DFT results

laffittite (AgHgAsS3) / mBJ / computed band gap: 1.78 eV [experiment: band gap = 1.9 eV (powder)]
C1 N3 Nb2 Ti2 (I4/mmm), +3.6% shear, axes [110] and [001] / PW91 / computed band gap: 0.00 eV
ordered WSe1.5S0.5 (Cm), (100) in-plane biaxial strain of +3%, no out-of-plane cell relaxation / GW (G₀W₀@PBE) / computed band gap: 1.11 eV
ordered W0.5Mo0.5S0.25Se1.75 (Cm) / PBE+D3(BJ) / computed band gap: 0.77 eV
ordered InSe0.75S0.25 (Cm) / DFT (LDA) / computed band gap: 0.33 eV
Ru2CoNiSi8 (C2/m) / DFT-PBE / computed band gap: 0.00 eV
ordered SnS0.5Te0.5 (Cm), -3% axial strain along [100] at fixed cross-section / DFT-HSE06 / computed band gap: 0.00 eV
cubic cadmium(II) selenide (F-43m) / vdW-DF-cx / computed band gap: 0.65 eV [experiment: band gap = 1.7 eV (zincblende, 300 K)]
Mg1 Se3 Zn2 (P3m1) / rSCAN / computed band gap: 2.09 eV
ordered MoSe0.5Te1.5 (P3m1), uniaxial strain ∥ [0001]: +1.6% / GW (G₀W₀@PBEsol) / computed band gap: 1.02 eV
In1 N2 Tl1 (Cm), +1.5% shear, axes [001] and [010] / DFT-PBEsol / computed band gap: 0.00 eV
N6 Nb5 (P6_3/mcm) / r2SCAN+rVV10 / computed band gap: 0.00 eV